Computed values

Calculations on CdPb4S5 in I4/mmm, no. 139 (+2% [100] uniaxial strain) with GW (G0W0@HSE06) yield a theoretical band gap of 1.3 eV.

Calculations on PdPt4 in C2/m, no. 12 (-0.5% [010] uniaxial strain) with r2SCAN meta-GGA yield a theoretical band gap of 0.0 eV.

With r2SCAN meta-GGA, we obtain for PNO2F6 in C2/m, no. 12 (at 1 GPa) a theoretical band gap of 4.0 eV.

Calculations on PbHfS3 in R-3, no. 148 (at the lattice parameters of BaHfS3) with HSE12 yield a theoretical band gap of 2.2 eV.

Calculations on RbRaF6 in Pm-3 with r²SCAN+SOC yield a theoretical band gap of 0.0 eV.

With r2SCAN meta-GGA, we obtain for Sc3PTe2 in C2/c, no. 15 a theoretical band gap of 0.0 eV.

Experimentally, unstrained BiNbO4 (phase not stated) has a band gap of 2.6 eV. With DFT (PBEsol), we obtain for BiNbO4 in Cmc21 (+2% uniaxial strain along [010]) a theoretical band gap of 2.3 eV.

Calculations on V2MoO8 in Cmm2, no. 35 (+1.5% [100] uniaxial strain) with TASK yield a theoretical band gap of 1.4 eV.

Calculations on BaPbCl4 in P4/mmm, no. 123 with DFT-LDA yield a theoretical band gap of 3.0 eV.

Calculations on CSe in P213, no. 198 with r²SCAN+D3(BJ) (remark: doubtful: two programs disagree under rev-vdW-DF2) yield a theoretical band gap of 2.3 eV.

Calculations on CsPdC2N2Br in I4/mmm, no. 139 (at 8 GPa) with WC yield a theoretical band gap of 0.3 eV.

With HSE06 hybrid DFT, we obtain for Ti4AgAl5 in P4/mmm, no. 123 ([001] axis strained by +2.4%, remaining dimensions unchanged) a theoretical band gap of 0.0 eV.

Experimentally, unstrained PtMn (P4/mmm) has a band gap of 0 eV (metallic, no gap). With MS-PBEl, we obtain for L10 PtMn (+2.25% [100] uniaxial strain) a theoretical band gap of 0.0 eV.

Experiment gives unstrained Ni3Sn4 (C2/m) a band gap of 0 eV (metallic, no gap). With HSEsol, we obtain for Ni3Sn4 in C2/m, no. 12 (-2.4% [100] uniaxial strain) a theoretical band gap of 0.0 eV.

Calculations on Na2PdO3 in C2/m, no. 12 with GW (G0W0@PBEsol) yield a theoretical band gap of 2.3 eV.

With HSE06 hybrid DFT, we obtain for Sc2BiSbO6 in R3, no. 146 a theoretical band gap of 4.4 eV.

With GW (G0W0@r²SCAN), we obtain for C2I4O2Pt2 in C2/c, no. 15 a theoretical band gap of 3.3 eV.

Calculations on CoNiAg in P3m1, no. 156 (at the lattice parameters of CoNiCu) with r2SCAN meta-GGA yield a theoretical band gap of 0.0 eV.

Calculations on AgAuAl2O4 in C2 with MGGAC yield a theoretical band gap of 1.9 eV.

Calculations on NbRuIr2 in P4/mmm, no. 123 with DFT (PBEsol) yield a theoretical band gap of 0.0 eV.

With GW (G0W0@PBEsol), we obtain for NiAs-type NbS in P63/mmc a theoretical band gap of 0.0 eV.

With HISS, we obtain for Ba4Co in Pm-3m a theoretical band gap of 0.0 eV.

Calculations on CaAu4In2 in I4/mmm, no. 139 (-3% (100) biaxial strain, out-of-plane dimension fixed) with M06-SX yield a theoretical band gap of 0.0 eV.

With HSE06 hybrid DFT, we obtain for LiAu2Al in Fm-3m, no. 225 (at the lattice parameters of ZrAu2Al) a theoretical band gap of 0.0 eV.